Simulation summary

[r2SCAN] Hf3Zr3TiN8 [R-3m]: cell parameter a = 6.340 angstrom, unit cell dimension c = 15.62 angstrom
[r2SCAN] Ru4Zn2SnGe [P4/mmm]: cell parameter a = 4.294 angstrom, unit cell dimension c = 6.128 angstrom
[r2SCAN] Hf4Ti3CN6 [R3m], S substituting for N (S_N) (site 2 of 6), with 5.56% sulfur: cell parameter a = 3.172 angstrom, unit cell dimension c = 53.78 angstrom, ⟨dNN⟩ (dopant site, 6-fold coordination) = 2.454 angstrom, atomic volume change ΔΩ/Ω0 = 2.530 %
[r2SCAN] GaAl3Sb4 [Cc], Ti substituting for Al (site 1 of 3), 1 in 12: cell parameter a = 8.730 angstrom, lattice parameter b = 17.45 angstrom, unit cell dimension c = 7.582 angstrom, ⟨dNN⟩ (dopant site, 4-fold coordination) = 2.733 angstrom, atomic volume change ΔΩ/Ω0 = 0.680 %
[r2SCAN] Cu2ZrTe3 [C2/m], Br substituting for Te (Br_Te) (next to 2 Cu and 2 Zr), site fraction 1/12: cell parameter a = 20.49 angstrom, lattice parameter b = 4.075 angstrom, unit cell dimension c = 7.374 angstrom, ⟨dNN⟩ (dopant site, 4-fold coordination) = 2.779 angstrom, atomic volume change ΔΩ/Ω0 = -0.167 %
[r2SCAN] CsRbAuP [P21/m], Se substituting for P, 1 in 8: cell parameter a = 6.393 angstrom, lattice parameter b = 6.441 angstrom, unit cell dimension c = 6.795 angstrom, ⟨dNN⟩ (dopant site, 2-fold coordination) = 2.692 angstrom, atomic volume change ΔΩ/Ω0 = -0.444 %
[r2SCAN] Cu2Al2S3Te [C2], P substituting for S (P_S) (site 1 of 2), site fraction 1/12: cell parameter a = 12.18 angstrom, lattice parameter b = 5.446 angstrom, unit cell dimension c = 5.474 angstrom, ⟨dNN⟩ (dopant site, 4-fold coordination) = 2.273 angstrom, atomic volume change ΔΩ/Ω0 = 0.254 %
[r²SCAN+D3(BJ)] alpha-CuP2O4H4: cell parameter a = 7.035 angstrom, lattice parameter b = 5.275 angstrom, unit cell dimension c = 6.159 angstrom [experimental value: a = 7.219, b = 5.346, c = 6.252 Å (270 K, X-ray diffraction, on the paper's own axes)]
[r²SCAN+D3(BJ)] WMo3Se6Te2 [Pmm2]: cell parameter a = 3.364 angstrom, lattice parameter b = 13.37 angstrom, unit cell dimension c = 5.811 angstrom
[r²SCAN+D3(BJ)] In3GaSe4 [Cm]: cell parameter a = 7.925 angstrom, lattice parameter b = 33.48 angstrom, unit cell dimension c = 3.952 angstrom
[r2SCAN] Ru3CoNi2Al6 [Amm2], Pd substituting for Ru (Pd_Ru) (next to 8 Al, 2 Co, 1 Ni and 3 Ru), site fraction 1/6: cell parameter a = 2.955 angstrom, lattice parameter b = 5.937 angstrom, unit cell dimension c = 17.17 angstrom, ⟨dNN⟩ (dopant site, 14-fold coordination) = 2.736 angstrom, atomic volume change ΔΩ/Ω0 = 0.404 %
[r2SCAN] Sr2CuO3 [Immm], H substituting for O (H_O) (next to 2 Cu), with 16.7% hydrogen: cell parameter a = 3.520 angstrom, lattice parameter b = 3.850 angstrom, unit cell dimension c = 12.72 angstrom, ⟨dNN⟩ (dopant site, 2-fold coordination) = 1.830 angstrom, atomic volume change ΔΩ/Ω0 = -0.712 %